B2 HfCo [#221] / DFT (r2SCAN) / formation energy -0.4 eV per atom [expt.: formation enthalpy -85.7 kJ/mol (by direct synthesis calorimetry)]
Li2BiO2(IO3) [Pnnm] / r²SCAN+rVV10 / formation energy -1.3 eV per atom
La2NiSnS6 [#26] / r²SCAN+rVV10 / formation energy -1.5 eV per atom
KBe4P3 [#215] / DFT (r2SCAN) / formation energy -0.2 eV per atom
YMg3N3 [#194] / DFT (r2SCAN) / formation energy -1.2 eV per atom
FeAl4 [Pmmn] / DFT (r2SCAN) / formation energy -0.1 eV per atom
Fe3Co3Ir2 [#38] / DFT (r2SCAN) / formation energy -0.1 eV per atom
La4Mn3CuSi4B12 [#21] / DFT (r2SCAN) / formation energy -0.6 eV per atom
Fe3Ga5O12 [#6] / DFT (r2SCAN) / formation energy -1.9 eV per atom
Ge3WN4 [P-1] / DFT (r2SCAN) / formation energy -0.2 eV per atom
Sr3Cr4O12 [#229] / DFT-PBEsol / formation energy -2.3 eV per atom
V12Cu3Ga4AlN4 [#1] / DFT (r2SCAN) / formation energy -0.7 eV per atom
HfZr4C4 [#76] / DFT (r2SCAN) / formation energy -1.0 eV per atom
Fe2O(O2)2 [#44] / r²SCAN+U / formation energy -0.7 eV per atom
Nb3NiSi2 [#11] / DFT (r2SCAN) / formation energy -0.7 eV per atom
TiRuO4 [P-421m] / DFT (r2SCAN) / formation energy -2.2 eV per atom